DFT results

r²SCAN+rVV10 predicts that Mg3In2Se6 [R3] has a bulk elastic modulus of 35 GPa.

r2SCAN gives Zr4BN2 [P4_122] a bulk elastic modulus of 172 GPa.

r2SCAN gives Hf2AlGe3 [Amm2] a bulk elastic modulus of 121 GPa.

r²SCAN+rVV10 gives chalcopyrite-type NaPN2 a bulk elastic modulus of 145 GPa.

r2SCAN predicts that LuTa3O9 [Pnma] has a bulk elastic modulus of 184 GPa.

r²SCAN+rVV10 gives Ti2InC MAX phase a bulk elastic modulus of 142 GPa. In experiments on Ti2InC (P63/mmc), the bulk modulus is 148 GPa (211 MAX phase, hexagonal, powder, 300 K, high-pressure synchrotron XRD in DAC).

r2SCAN predicts that LaPd6Sn4 [P-6m2] has a bulk elastic modulus of 124 GPa.

r2SCAN gives DyMn2SiC [Cmcm] a bulk elastic modulus of 122 GPa.